Ti6In2O (Fm-3m) | DFT-LDA | wavenumber of the lowest-lying optical phonon at the Brillouin zone centre (negative if imaginary): 117.2 1/cm
Cd$_4$SSe$_2$Te (P$\bar{4}$m2), at 4 gigapascals | HSE | cell parameter a: 4.295 Å | cell parameter along the c axis: 11.95 Å | volumetric mass density: 5.780 g/cm^3 | average nearest-neighbour interatomic distance: 2.590 Å | shortest Se–neighbor distance in the first coordination shell: 2.604 Å | longest Se bond length in the first coordination shell: 2.607 Å
Zn4OTe3 (P-43m) | r²SCAN | volumetric mass density: 5.847 g/cm^3 | average nearest-neighbour interatomic distance: 2.289 Å | cell parameter a: 5.724 Å | mean separation ⟨d⟩ between tellurium and its 4 closest neighbors: 2.639 Å
TlCu$_3$S$_2$ (P$\bar{3}$m1) | GGA-PBEsol (remark: doubtful: two programs disagree under PBEsol) | wavenumber of the lowest-lying optical phonon at the Brillouin zone centre (negative if imaginary): 42.16 1/cm
Al$_2$TeSe$_4$ (I4/m), under uniaxial strain of -3% in the [110] direction, other dimensions fixed | DD-RSH-CAM | calculated E$_g$ (direct): 2.700 eV
CaAgSCl (R3m) | r²SCAN+rVV10 (remark: doubtful) | direction-averaged hole mass m$_h$ (harmonic mean): 0.942 mₑ
CsAlS$_2$ (Ama2) | GGA-PBEsol | average ε$_∞$: 3.307 | directionally averaged long-wavelength refractive index: 1.819
CsKGaInCl$_6$ (R3) | GGA-PBEsol | wavenumber of the lowest-lying optical phonon at the Brillouin zone centre (negative if imaginary): 37.64 1/cm | average ε$_∞$: 4.099 | directionally averaged long-wavelength refractive index: 2.025
In$_2$GaP$_3$ (P3m1), -0.75% isotropic strain within the (0001) plane | GGA-PBEsol | wavenumber of the lowest-lying optical phonon at the Brillouin zone centre (negative if imaginary): 46.27 1/cm | average κ$_L$ at 300 K: 33.19 W/m·K | basal-plane (⊥ c) lattice thermal conductivity at T = 300 K: 33.93 W/m·K | lattice thermal conductivity κ$_L$ along c at 300 K: 31.71 W/m·K | mean phonon thermal conductivity κ$_{ph}$ at 300 K, excluding phonon-isotope scattering: 33.78 W/m·K
Ba3Y2S6 (I4/mmm) | DFT-LDA | wavenumber of the lowest-lying optical phonon at the Brillouin zone centre (negative if imaginary): -26.00 1/cm
CuAu-ordered CuInS$_2$ (P$\bar{4}$m2), +3% isotropic strain within the (100) plane | r²SCAN | mean atomic volume: 22.0 A^3/atom [lab value: unstrained CuInS2 (I-42d): volume = 21.04 Å³/atom (diffraction)]
Ca$_2$V$_2$O$_7$ (P$\bar{1}$), -1% isotropic strain within the (001) plane | r²SCAN | cell parameter a: 6.595 Å | lattice parameter b: 6.874 Å | cell parameter along the c axis: 7.034 Å | volumetric mass density: 3.424 g/cm^3 | average nearest-neighbour interatomic distance: 1.813 Å | shortest O–neighbor distance in the first coordination shell: 1.650 Å [lab value: Ca2V2O7 (P-1): a = 6.667, b = 6.92, c = 7.016 Å (X-ray diffraction, on the paper's own axes)]
θ-MnN (I4/mmm), +1.6% isotropic strain within the (001) plane | optPBE-vdW | mean atomic volume: 9.2 A^3/atom
BaGeSb (P-6m2) | HSE | calculated energy band gap: 0.00 eV
Mg$_2$YSi$_2$ (P4/mmm), -0.8% isotropic strain within the (001) plane | r²SCAN | calculated energy band gap: 0.00 eV
Ba$_2$SeS$_2$ (Cmc2$_1$) | SevenNet-l3i5 (machine-learned potential) | bulk modulus: 33 GPa
Zn$_3$S$_2$Se (P3m1), -1.5% isotropic strain within the (0001) plane | Stillinger-Weber (force field) | mean atomic volume: 20.5 A^3/atom
MgIrZn$_2$ (I$\bar{4}$m2) | r²SCAN | resistivity–mean free path product in the basal plane: 12.28 10⁻¹⁶ Ω m² | ρ$_{0λ}$ along c: 11.12 10⁻¹⁶ Ω m²
Mo2Ru2CoIrSi6 (Fmm2) | PET-OMAD-S (machine-learned potential) (remark: without LO-TO splitting) | highest phonon wavenumber at q = 0 (without LO–TO splitting): 379 1/cm
Ti$_3$Co$_2$Ni$_3$ (P$\bar{6}$2m) | GGA-PBEsol (remark: without LO-TO splitting) | highest phonon wavenumber at q = 0 (without LO–TO splitting): 290 1/cm
Z phase (TaCrN), +1% isotropic strain within the (100) plane | rev-vdW-DF2 | mean atomic volume: 11.2 A^3/atom
La4Se3O4 (Amm2), -1.6% biaxial strain in the (010) plane | GGA-PBEsol (remark: without LO-TO splitting) | highest phonon wavenumber at q = 0 (without LO–TO splitting): 484 1/cm
ordered Ga$_{0.25}$Al$_{0.75}$N (C2/m), -2% isotropic strain within the (001) plane | r²SCAN | longest N bond length in the first coordination shell: 2.097 Å | relative change in the (001) interplanar spacing: 1.261 %
PtAl$_6$ (C2/m) | MACE-MPA-0 (machine-learned potential) | formation energy per atom: -0.26 eV per atom